First-principles data

## Al2TaNbN4O2 (P1), biaxially strained by -2% in the (001) plane
PBE results
mean atomic volume: 16.2 Å3/atom

## BC2N (P2221)
RPBE results
calculated band gap: 2.14 eV
expt.: BC2N (phase not stated): band gap = 2.0 eV

## Ba2ScTaO6 (P4/mmm)
LDA results
remark: doubtful
electron effective mass: 0.42 mₑ

## YScAl2N4 (Pmm2), biaxially strained by -1.5% in the (100) plane
PBE results
electron effective mass: 0.36 mₑ

## GaB2Sb3 (Cc)
PBEsol results
mean atomic volume: 21.0 Å3/atom

## magnesium metaniobate (P-421m)
MACE-MPA-0 (machine-learned potential) results
lowest q = 0 optical phonon frequency ν_opt (minus sign if imaginary): -89.72 cm-1

## ordered In0.25Ga0.75N (P3m1)
PBEsol results
Debye temperature derived from elastic moduli: 527.0 K

## BST 50/50 (Cm)
HSE03 results
calculated E_g^dir: 3.496 eV
expt.: BaSrTi2O6 (alloy, Pm-3m): smallest direct gap = 3.96 eV (film, optical transmittance)